Computed values

Q: What does HSE06 give for the (100) GaZn2CaSi surface (I-4m2) (6.0 Å thin film) (remark: doubtful: it includes the strain energy of another functional's geometry)?
A: The surface energy γ is 0.86 J m-2.

Task: estimate the r²SCAN result for TiTa2Mo6 (P-31m).
Answer: lattice parameter a 7.725 Å, c 2.808 Å, D_calc 11.28 g cm⁻³, average nearest-neighbour interatomic distance 2.719 Å and shortest interatomic distance 2.703 Å

Task: estimate the rev-vdW-DF2 result for SnHfTe2 (P4mm).
Answer: bulk elastic modulus 40 GPa

Task: estimate the r²SCAN result for the (001) AlMo surface (Fd-3m) (4.6 Å thin film).
Answer: density of states within about 0.2 eV of the Fermi energy 0.929 states/eV per atom

Task: estimate the r²SCAN result for the (100) surface of MoGeSi (P4/nmm) (3.4 Å film).
Answer: average nearest-neighbour interatomic distance 2.458 Å, z_max − z_min of the slab's atomic positions 1.703 Å and shortest interatomic distance 2.414 Å

Q: What does r²SCAN+D3(BJ)-ATM give for Sc substituting for Nb in Nb3Au (Pm-3n) (1 in 24)?
A: The energy of substitution is -0.48 eV.

Task: estimate the TPSS result for a neutral Y monovacancy (next to 10 Al, 2 Au, 3 Pd and 2 Y) in Al4AuPdY2 (Amm2) (32-atom supercell).
Answer: density of states within about 0.4 eV of the Fermi energy 0.402 states/eV per atom

Q: What does MACE-MPA-0 (machine-learned potential) give for a neutral H monovacancy in BeSrAsH (P4/nmm) (32-atom cell, chemical potentials of the pure elements)?
A: The energy of formation is 0.94 eV.

Task: estimate the PBEsol result for the (001) surface of Fe2Co (Fmmm) (11.9 Å film).
Answer: average nearest-neighbour interatomic distance 2.395 Å, z_max − z_min of the slab's atomic positions 9.816 Å and shortest interatomic distance 2.382 Å

Q: What does MACE-MPA-0 (machine-learned potential) give for neutral C in an interstitial position in Zn3Cu2 (Fdd2) (30-atom simulation cell, Zn-rich chemical potentials)?
A: The energy of formation is 2.85 eV.

Task: estimate the r²SCAN result for the (010) surface of Cd4ZnS4Se (Imm2) (8.1 Å film).
Answer: EA 4.10 eV

Task: estimate the HSE06 result for Zn4AgLa5 (P4/mmm) (remark: doubtful: it includes the strain energy of another functional's geometry).
Answer: enthalpy of formation -0.33 eV atom⁻¹

Q: What does PBEsol+D3(BJ) give for the (100) SnGeO4 surface (Pmmm) (7.6 Å thin film)?
A: The ionisation energy is 6.48 eV.

Task: estimate the BEEF-vdW result for a substitutional Mg impurity at the Ni site in B20 nickel monosilicide (P2_13) (substitution level 1/16) (remark: doubtful: it includes the strain energy of another functional's geometry).
Answer: energy of substitution 2.31 eV

Q: What does HSE06 give for a film, in (110) orientation, of In2Cs2As2S (ca. 12 Å thick, in the ordered crystal's own setting)?
A: The EA is 2.04 eV.

Q: What does r²SCAN+SOC give for the (001) W4Ta3 surface (I4/mmm) (11.3 Å thin film) (remark: doubtful: it includes the strain energy of another functional's geometry)?
A: The surface energy γ is 3.43 J m-2.

Task: estimate the HISS result for Sr substituting for Mg in MgW2O6 (Pmn21) (1 in 4) (remark: doubtful: the cell isn't fully relaxed).
Answer: density of states within about 0.4 eV of the Fermi energy 0.217 states/eV per atom

Q: What does HSE06 give for the (10-11) AlB2-type yttrium disilicide surface (10.4 Å thin film) (remark: doubtful: it includes the strain energy of another functional's geometry)?
A: The surface energy γ is 0.57 J m-2.

Task: estimate the HISS result for Zn2HgCd2Se5 (R3m).
Answer: m_e* 0.11 m₀

Task: estimate the HSE06 result for a substitutional Se impurity at the Te site (next to 3 Hg and 1 Zn) in ZnHgTe2 (Pmn2_1) (substitution level 1/16).
Answer: calculated largest gap near E_F 0.858 eV and calculated HOMO-LUMO gap 0.858 eV

Q: What does TASK give for a substitutional Hg impurity at the B site (site 3 of 3) in BeB2C2 (Pmmn) (substitution level 1/16) (remark: doubtful: the moment doesn't fit the electron count, so bands are partly filled on this k-mesh)?
A: The net spin magnetization integrated over the cell is 1.123 μB and the maximum local spin moment is 0.183 μB.

Task: estimate the PBEsol result for a film, in (110) orientation, of CrCs2F6 (roughly 13 angstroms thick).
Answer: lattice parameter a 6.294 Å, unit-cell edge length b 8.902 Å, average nearest-neighbour interatomic distance 2.103 Å and thickness between the outermost atoms 11.77 Å

Task: estimate the PBEsol result for Ga substituting for Pt in FePtPdNi5 (Amm2) (1 in 4).
Answer: density of states within about 0.4 eV of the Fermi energy 1.125 states/eV per atom, net spin magnetization integrated over the cell 24.95 μB and maximum local spin moment 2.997 μB

Task: estimate the r²SCAN result for the (100) Ca4BaTe5 surface (C2/m) (13.1 Å thin film).
Answer: EA 3.49 eV

Task: estimate the r²SCAN+D4 result for Zn substituting for Be (11-fold site) in Be4B (P4/nmm) (2.5% Zn).
Answer: density of states within about 0.4 eV of the Fermi energy 0.082 states/eV per atom

Q: What does PBEsol give for the (10-10) NiPd2Sb6 surface (P-31m) (22.9 Å thin film)?
A: The surface energy γ is 0.81 J m-2.

Q: What does DD-RSH-CAM give for a substitutional Pd impurity at the Al site in chalcopyrite silver aluminum sulfide (I-42d) (substitution level 1/8) (remark: doubtful)?
A: The calculated largest gap near E_F is 1.680 eV.
As measured, undoped AgAlS2 (I-42d) has a band gap of 3.13 eV (single crystal, room-temperature gap).

Task: estimate the r²SCAN result for a substitutional Pt impurity at the In site (site 2 of 2) in γ-indium monoselenide (R3m) (substitution level 1/14) (remark: doubtful: it includes the strain energy of another functional's geometry).
Answer: energy of substitution 2.37 eV

Q: What does r²SCAN give for Cu3SeSCl2 (C2)?
A: The enthalpy of formation is -0.30 eV atom⁻¹.

Task: estimate the r²SCAN result for Al4Ni2PtRu (P4mm).
Answer: density of states within about 0.4 eV of the Fermi energy 0.368 states/eV per atom

Task: estimate the r²SCAN result for a substitutional Al impurity at the Ga site (site 2 of 2) in GaScN2 (Cm) (substitution level 1/8).
Answer: lattice parameter a 11.40 Å, unit-cell edge length b 3.376 Å, c 6.065 Å, mean dopant-site bond length (CN = 4) 1.930 Å and atomic volume change ΔΩ/Ω_0 -0.402 %

Task: estimate the PBEsol result for CaZrP2 (R3m).
Answer: bulk elastic modulus 85 GPa